Formula & Symmetry & Case & Functional & Remark & Result & experimental value \\
\hline
ScTe$_2$ & #62 & - & r2SCAN+U+rVV10 & - & E$_{form}$ -1.10 eV/atom & - \\
VO & #59 & temperature: 300, mass of: O, mass: 162.0 & Boltzmann equation in r2SCAN+U, with O's mass set to 162 & without scattering by spins & r2SCAN+U phonon thermal conductivity in the b direction at 300 K from the Boltzmann transport equation with one element's atomic mass changed 28.21 W/mK; lattice thermal conductivity along the c axis at 300 K (BTE, r2SCAN+U, one element's mass altered) 25.16 W/mK & - \\
garnet-type Ga$_3$Na$_3$Te$_2$O$_{12}$ & - & - & r2SCAN meta-GGA & - & modulus of elasticity in shear 64 GPa; elastic modulus 161 GPa & - \\
Hf$_5$K$_4$O$_{12}$ & #164 & - & r2SCAN meta-GGA & - & calculated density 6.85 g/cm^3; energy relative to competing phases -21 meV per atom; cohesive energy 6.54 eV/atom & - \\
Sc2In4O9 & P-3c1 & - & TASK & - & computed offset of the lowest direct gap above the band gap from the TASK meta-GGA 0.11 eV & - \\
La$_2$Si$_3$O$_9$ & #176 & - & PBE0 & - & computed band gap 7.01 eV & - \\
Ta$_3$AgO$_8$ & #72 & - & r2SCAN meta-GGA & - & largest principal value of the r2SCAN BTE lattice thermal conductivity tensor at 300 K 3.67 W/mK & - \\
Zn$_4$Ba$_3$ & #71 & spin-orbit: if heavy & r2SCAN meta-GGA & - & phonon contribution to the resistivity at T = 300 K along the best-conducting axis 58.69 μΩ-cm; ratio of the resistivity along the least conductive direction to that along the most conductive 2.13; phonon-limited resistivity at 77 K from the Ziman formula (r2SCAN, including any spin-orbit correction) 17.88 μΩ-cm; d ln ρ$_e$-ph/dT at T = 300 K (r2SCAN, SOC-corrected where applicable) 0.339 % per K; electron Drude lifetime τ$_D$ at T = 300 K from r2SCAN, with spin–orbit correction if any 6.5 fs; Drude plasma energy at the r2SCAN level, with any correction for the spin-orbit interaction 3.09 eV & - \\
AlNi$_6$Sc$_{12}$ & #204 & - & r2SCAN meta-GGA & the magnetic order is undecided & net spin moment 0.11 μB/atom & - \\
monoclinic Gd2O3 & C2/m & - & r2SCAN meta-GGA & without LO-TO splitting & top zone-centre optical mode 588 cm⁻¹ & Gd2O3 (Ia-3): highest zone-centre phonon 569 cm⁻¹ (powder, Raman) \\
Bi$_6$TeO$_{12}$ & #148 & element: O, site: O2 & BSE on r2SCAN & - & BSE core-exciton binding energy of the first O K-edge peak -0.7 eV; O K-edge XLD 1.78 Mb & - \\
Ba3MgSn3 & Cmcm & - & r2SCAN meta-GGA & the magnetic order is undecided & net spin moment 0.06 μB/atom & - \\
IrHfCa & #129 & (001)-oriented surface & r2SCAN meta-GGA & - & surface energy σ 0.52 J/m2 & - \\
Ti$_3$GeO$_8$ & #21 & - & Boltzmann equation in r2SCAN & - & Wigner coherence term as a fraction of the total lattice thermal conductivity at 300 K (r2SCAN, Boltzmann transport) 6.87 %; κ$_L$,max/κ$_L$,min at 300 K (r2SCAN, BTE) 1.46; r2SCAN BTE phonon thermal conductivity κ$_{ph}$ in the direction of poorest heat conduction at 300 K 8.82 W/mK; mean relative phonon linewidth at 300 K (BTE, r2SCAN) 2.56 %; Tr(κ$_L$)/3 at 300 K from DFT (r2SCAN) and the Boltzmann transport equation 11.49 W/mK; isotropically averaged lattice contribution to the thermal conductivity for a crystallite size of 20 nm at 300 K (DFT, r2SCAN) 5.08 W/mK & - \\
In$_3$AsS$_3$ & #8 & - & r2SCAN+rVV10 & - & E$_{form}$ -0.58 eV/atom & - \\
AuCdKSe$_2$ & #67 & - & HSE06 hybrid DFT & - & computed direct gap E$_g$^dir 2.80 eV; computed E$_{gap}$ with SO coupling 2.37 eV & - \\